D88 Zr5Si3: calculated and measured properties

Lattice constant c. Calculations give 5.511 Å with GGA-PBEsol, 5.617 Å with B3LYP, 5.548 Å with PBE0, 5.462 Å with revPBE+D3, 5.577 Å with GGA-PBE, 5.56 Å with r2SCAN+D4, 5.549 Å with r2SCAN0, 5.572 Å with r2SCAN-L, 5.696 Å with vdW-DF2, 5.572 Å with r²SCAN, 5.549 Å with HSE, 5.467 Å with LDA, 5.544 Å with optB86b-vdW and 5.55 Å with MS2. Experiment gives 5.55 Å, 5.558 Å (hexagonal), 5.547 Å (Mn5Si3 type) and 5.54 Å (Mn5Si3 type).

Young's modulus. Calculations give 203 GPa with GGA-PBE, 217 GPa with r²SCAN, 223 GPa with LDA and 219 GPa with GGA-PBEsol. Measurements give 220 GPa.

Band gap. Calculations give 0.00 eV with r²SCAN, 0.00 eV with GGA-PBEsol, 0.00 eV with LDA, 0.00 eV with vdW-DF-C09, 0.00 eV with GGA-PBE, 0.00 eV with PBE+rVV10L, 0.00 eV with r2SCAN+rVV10 and 0.00 eV with LAK. Measurements give 0 eV (a metal, no gap).

Lattice thermal conductivity at 300 K. Calculations give 14 W/(m K) with r²SCAN. Measurements give 12.1 W/(m K) (thermal conductivity, 293 K) and 12.142 W/(m K) (thermal conductivity, 293 K).

Melting point. Calculations give 2599 K with PET-MAD corrected by r2SCAN, by thermodynamic integration. In the lab it is 2150 °C, or 2423 K, 2250 °C, or 2523 K (Mn5Si3 type, congruent) and 2210 °C, or 2483 K (incongruent (peritectic)).

Debye temperature. Calculations give 487 K with LAK, 465 K with GGA-PBE, 466 K with B3LYP, 476 K with GGA-PBEsol, 479 K with SCAN, 503 K with r2SCAN0, 455 K with optB88-vdW, 485 K with MS2, 479 K with r²SCAN, 495 K with HSE, 479 K with LDA, 429 K with vdW-DF2, 496 K with PBE0 and 468 K with optB86b-vdW. Measurements give 434 K (calorimetric, low-temperature specific heat).

Density. Calculations give 5.98 g/cm³ with GGA-PBEsol, 5.804 g/cm³ with GGA-PBE, 5.82 g/cm³ with r²SCAN, 6.073 g/cm³ with LDA and 5.85 g/cm³ with r2SCAN+rVV10. Experiment gives 5.9 g/cm³ and 6.01 g/cm³ (impurity-stabilised (C, N, B or O)).

Formation energy. Calculations give -0.897 eV/atom with r2SCAN+D3, -0.663 eV/atom with BLYP, -0.891 eV/atom with GGA-PBEsol, -0.932 eV/atom with PBE0, -0.868 eV/atom with r²SCAN, -0.884 eV/atom with r2SCAN+rVV10, -0.833 eV/atom with rev-vdW-DF2, -0.831 eV/atom with GGA-PBE, -0.839 eV/atom with vdW-DF3-opt2, -0.821 eV/atom with PET-OMat (a learned potential that was trained on PBE), at its own relaxed structure and not DFT's, -0.865 eV/atom with PET-OMATPES (a learned potential that was trained on r2SCAN), at its own relaxed structure and not DFT's, -0.903 eV/atom with r2SCANh, -0.875 eV/atom with LDA and -0.925 eV/atom with HSE. In the lab it is -146.7 kcal/mol, or -0.7952 eV/atom (formation enthalpy, 298 K).

Volume. Calculations give 19.09 Å³/atom with HSE, 18.22 Å³/atom with HSE06+D3, 19.35 Å³/atom with PET-MAD (a learned potential that was trained on r2SCAN), at its own relaxed structure and not DFT's, 19.07 Å³/atom with OFR2, 18.77 Å³/atom with GGA-PBEsol, 19.29 Å³/atom with r²SCAN, 19.35 Å³/atom with PET-OMat (a learned potential that was trained on PBE), at its own relaxed structure and not DFT's, 19.07 Å³/atom with PBE0, 18.39 Å³/atom with LDA, 19.35 Å³/atom with PET-MAD-S 1.6 (machine-learned potential), 19.33 Å³/atom with GGA-PBE, 19.23 Å³/atom with r2SCAN-L, 18.67 Å³/atom with PBE+D3 and 19.57 Å³/atom with revPBE. Experiment gives 18.71 Å³/atom (diffraction).

Lattice constant a. Calculations give 8.041 Å with B3LYP, 7.933 Å with GGA-PBEsol, 7.995 Å with BEEF-vdW, 7.969 Å with vdW-DF3-opt2, 8.059 Å with LAK, 7.987 Å with r2SCANh, 7.918 Å with PBE+D3, 7.947 Å with HSE, 7.994 Å with r²SCAN, 8.023 Å with rVV10, 7.883 Å with LDA, 7.968 Å with PBE0, 7.974 Å with MS2 and 8.093 Å with BLYP. Measurements give 7.87 Å (Mn5Si3 type), 7.885 Å (Mn5Si3 type) and 7.903 Å.